orthorhombic Cd3SSeTe (100) (Imm2), 6.5 Å film by GLLB-SC => calculated E_g^dir 2.338 eV
MgSbSe2I (C2/m) by HISS+SOC => calculated E_g^dir 2.048 eV
Rb2Cu2HfTe4 (C2/m), (110) surface, 11.9 Å film by DFT-HSE06 => calculated E_g^dir 1.291 eV
monoclinic USeO5 (P21/m) by r²SCAN+D3(BJ) => calculated E_g^dir 2.376 eV
tetragonal Na2MgSnSe4 (I-4) by DFT-HSE06 => calculated E_g^dir 2.657 eV, hole effective mass m_h* harmonically averaged over directions 0.623 m_e
monoclinic Mo2Se3Te (C2/m), 2D form, 1 layer by optB88-vdW => calculated E_g^dir 1.271 eV [measured: Mo2Se3Te (alloy, P63/mmc): optical gap 1.42 eV (1 layer, photoluminescence peak)]
rhombohedral CaZrNi2Sb2 (11-20) (R3m), 8.7 Å film by DFT-PBEsol (remark: doubtful: the gap is so narrow that the bands may be crossed or inverted) => calculated E_g^dir 0.187 eV
orthorhombic SrPb2F6 (001) (Immm), 12.4 Å film by sX-LDA => calculated E_g^dir 5.986 eV
BaCaAsF, (101)-oriented film, about 8 Å thick (on the ordered crystal's own axes), with Pb for the outermost Ca by sX-LDA => calculated E_g^dir 1.133 eV
orthorhombic PbBrI (001) (Pnma), 10.6 Å film by HSEsol => calculated E_g^dir 3.137 eV
orthorhombic BiInSe3 (001) (Pnma), 13.5 Å film by DFT-HSE06 => calculated E_g^dir 2.117 eV
Ag2GeS2Se (Cmc21), (110) surface, 18.0 Å film by DFT-HSE06 => calculated E_g^dir 1.837 eV
LaO2 (Amm2) by DFT-HSE06 => calculated E_g^dir 4.697 eV
monoclinic Ta2SnO6 (C2/m) by DFT (LDA) => calculated E_g^dir 2.740 eV
Al5As2Sb3 (R3m), (11-20) surface, 4.2 Å film by DFT-HSE06 => calculated E_g^dir 2.360 eV
monoclinic Mg2Nb2O7 (010) (C2/m), 8.7 Å film by DFT-r2SCAN => calculated E_g^dir 4.225 eV
monoclinic MgPb3S3Se (Cm) by DFT-HSE06 => calculated E_g^dir 1.757 eV
2H-SnS2 (P-3m1), sheet, 1 layer by HSE06@PBE => calculated E_g^dir 2.718 eV [measured: bulk SnS2 (CdI2 type (C6), P-3m1): smallest direct gap 2.88 eV (direct transition, optical absorption)]
HgTlCl, (100)-oriented film, about 9 Å thick (on the ordered crystal's own axes), with F for the outermost Cl by DFT-r2SCAN => calculated E_g^dir 2.565 eV
trigonal Sr3SSe2 (11-20) (P-3m1), 4.3 Å film by DFT-HSE06 => calculated E_g^dir 3.287 eV
NaGaO2 (Pna21) by r²SCAN+rVV10 => calculated E_g^dir 3.524 eV
Mg2Cd2STe3 (Cm), (010) surface, 11.1 Å film by DFT-HSE06 => calculated E_g^dir 2.655 eV
FrZnBi, (11-20)-oriented film, about 9 Å thick, with P for the outermost Bi by BEEF-vdW => calculated E_g^dir 0.816 eV
orthorhombic CdZnTe2 (Pmc21) by HSE12 => calculated E_g^dir 2.058 eV
trirutile-type MgBi2O6 by DFT-r2SCAN (remark: doubtful: the gap is so narrow that the bands may be crossed or inverted) => calculated E_g^dir 0.102 eV [measured: optical gap 1.61 eV (diffuse reflectance)]
orthorhombic BaSO4 (100) (Pnma), 13.3 Å film by HSE12+SOC => calculated E_g^dir 6.184 eV
monoclinic BiSeI (P21/m) by DFT (LDA) => calculated E_g^dir 1.404 eV [measured: BiSeI (Pnma): smallest direct gap 1.39 eV (film, room-temperature photoluminescence peak)]
Cd3Zn2S2Te3 (R3m), (11-20) surface, 6.4 Å film by HSE12s => calculated E_g^dir 2.496 eV
rhombohedral Ga5PAs3Sb (11-20) (R3m), 4.0 Å film by HISS => calculated E_g^dir 2.618 eV
monoclinic ZrPt2Se5Te (Cm), 2D form, 1 layer by HSEsol => calculated E_g^dir 1.443 eV
orthorhombic SrMgSn (010) (Pnma), 9.7 Å film by HSEsol => calculated E_g^dir 0.386 eV
orthorhombic RbAg2Cl3 (Immm) by DFT-HSE06 => calculated E_g^dir 3.638 eV